SrLa₃Co₂O₈ [No. 8] / r2SCAN+U (remark: the magnetic order is undecided) / net magnetic moment: 0.21 μB/atom
orthorhombic TlI / hybrid DFT (HSE06) / theoretical band gap: 2.74 eV; vs observed: band gap 2.87 eV (single crystal, 2 K, polarised reflectance)
VCrSi₄ [No. 123] / DFT (r2SCAN) / formation energy: -0.32 eV/atom
Ag3Co(CN)6 [P-31m] / DFT (r2SCAN) / net magnetic moment: 0.00 μB/atom
CaLa2GeO6 [P21/c] / DFT (PBE) / density: 5.98 g/cm³ / energy above competing phases: 77 meV/atom / cohesive energy: 6.12 eV/atom
LiMnPO5 [R32] / r2SCAN+U / volume: 10.2 Å³/atom
Ca₅Pd₃O₁₂ [No. 189] / DFT (PBEsol) / largest atomic moment: 0.17 μB / magnetisation: 0.08 T / size of the spin polarisation at Fermi level: 47 % / lead of parallel spins over the best other order: 6 meV per magnetic atom
CoFeO(PO4) [C2/c] / hybrid DFT (HSE06) / largest atomic moment: 4.00 μB / magnetisation: 0.00 T / lead of parallel spins over the best other order: -65 meV per magnetic atom
SnWO₄ [No. 109] / r2SCAN+U / formation energy: -1.98 eV/atom; vs observed: SnWO4 (phase not stated): formation enthalpy -1163 kJ/mol (298 K)
CuNi₄O₈ [No. 12] / r2SCAN+U / net magnetic moment: 0.08 μB/atom
CdIn2S4 [Fd-3m] / DFT (PBE) / density: 4.67 g/cm³ / energy above competing phases: -23 meV/atom / cohesive energy: 3.13 eV/atom; vs observed: density 4.93 g/cm³ (spinel)
Rb₃AuSn₄ [No. 59] / DFT (PBE) / density: 4.70 g/cm³ / energy above competing phases: -64 meV/atom / cohesive energy: 2.60 eV/atom
K₄TiMn₂Sb₄ [No. 121] / r2SCAN+rVV10 / energy above competing phases: 32 meV/atom
Sc₃HfP [No. 57] / DFT (r2SCAN) / formation energy: -0.59 eV/atom
Lu₂ZnTiO₆ [No. 146] / hybrid DFT (HSE06) / theoretical least direct gap: 5.21 eV
D03 FeCo₃, double counting: fixed, kelvin: 600 / PBEsol+DMFT at 600 K with a fixed double counting, paramagnetic / paramagnet's gap by DMFT: 0.0 eV / paramagnet's largest lasting local moment along one axis by DMFT: 2.3 μB / largest instantaneous local moment along one axis by DMFT: 2.63 μB
TiNb₄Be₂Si [No. 140] / DFT (r2SCAN) / density: 6.47 g/cm³ / energy above competing phases: 29 meV/atom / cohesive energy: 5.67 eV/atom / states at Fermi level: 1.01 per eV per atom
RbAuF₂ [No. 140] / hybrid DFT (HSE06) / theoretical least direct gap: 4.05 eV
Li3ScO3 [P-31m] / DFT (r2SCAN) / net magnetic moment: 0.00 μB/atom
RbI [F-43m] / DFT (r2SCAN) / net magnetic moment: 0.00 μB/atom
ZrTiO4 [I41/amd], no spin / DFT (r2SCAN) / formation energy: -3.45 eV/atom; vs observed: ZrTiO4 (orthorhombic alpha-PbO2 type, disordered, Pbcn): formation enthalpy -2015 kJ/mol, or -3.481 eV/atom (powder, 298 K, oxide-melt solution calorimetry with tabulated oxide enthalpies)
Tl₃BaInTe₃ [No. 42] / r2SCAN+rVV10 / volume: 34.5 Å³/atom
Sr₂Ni₃ [No. 164] / DFT (r2SCAN) / volume: 25.0 Å³/atom
Cs4AuTlSn3 [Cc] / DFT (r2SCAN) / density: 5.44 g/cm³ / energy above competing phases: -10 meV/atom / cohesive energy: 2.39 eV/atom